Simulation summary

Q: What does PBEsol give for AlGaO3 (R3c) (+1% biaxial strain in the (11-20) plane)?
A: The lowest zone-center optical phonon frequency (negative if imaginary) is 184.2 1/cm, the ⟨ε∞⟩ is 3.826 and the orientationally averaged refractive index in the long-wavelength limit is 1.956.

Q: What does PBEsol give for Cl3I3Rb2Se (R3m, rhombohedral) (at a pressure of 4 GPa)?
A: The computed band gap is 0.74 eV.

Q: What does rSCAN give for Pb3Ti2SnO9 (lead titanium tin oxide) (Pm, monoclinic)?
A: The enthalpy of formation is -2.26 eV atom⁻¹.

Q: What does PBEsol give for Ga2AlBP4 (Pm) (-4.5% biaxial strain in the (001) plane, other dimensions held)?
A: The elastic strain energy is 60.83 meV atom⁻¹ and the mean biaxial stress (tension positive) is -13.30 GPa.

Q: What does PBEsol give for the La-Rh-Ga compound LaRh3Ga2 (P6/mmm, hexagonal) ((0001) plane strained biaxially by +1%)?
A: The (0001) out-of-plane strain is -0.938 %.

Q: What does PET-OMat-S (machine-learned potential) give for YSc3InN5 (yttrium scandium indium nitride) (R3m, rhombohedral)?
A: The arithmetic mean of the Voigt and Reuss shear moduli is 113.6 GPa, the modulus of elasticity (Hill average) is 281.3 GPa, the c11 is 352.6 GPa, the c12 is 104.7 GPa, the c13 is 86.20 GPa and the c33 is 354.0 GPa.

Q: What does PBEsol give for B20 CoGe (P213) (at 2 GPa)?
A: The volume per atom is 11.8 Å^3/atom.

Q: What does PBEsol give for TiWSi4 (titanium tungsten silicide) (F222, orthorhombic)?
A: The lattice constant a is 4.654 Å, the length of lattice vector b is 8.193 Å, the c is 8.545 Å, the density ρ is 7.014 g cm⁻³, the mean nearest-neighbor separation is 2.508 Å and the minimum first-shell distance around Ti is 2.542 Å.

Task: estimate the PBEsol result for lanthanum aluminate (P3m1, trigonal).
Answer: lowest zone-center optical phonon frequency (negative if imaginary) 109.5 1/cm, ⟨ε∞⟩ 4.672, orientationally averaged refractive index in the long-wavelength limit 2.162 and birefringence Δn (ne − no) -0.110
Experimentally, LaAlO3 (R-3c) has a refractive index of 2 (at 1240 nm, spectroscopic ellipsometry). Experimentally, LaAlO3 (phase not stated) has an electronic permittivity of 4.

Task: estimate the PBE result for the Nd-Ni-Cd compound NdNiCd4 (Cmcm, orthorhombic).
Answer: lattice constant a 4.285 Å, length of lattice vector b 16.33 Å and c 7.675 Å

Task: estimate the HSE06 result for Cd8Se3Te5 (Pm) (Pm order with 54% unlike pairs).
Answer: computed smallest direct gap 1.233 eV

Task: estimate the MACE-MPA-0 (machine-learned potential) result for lithium orthoantimonate (Pmn2_1, orthorhombic).
Answer: lowest zone-center optical phonon frequency (negative if imaginary) 96.13 1/cm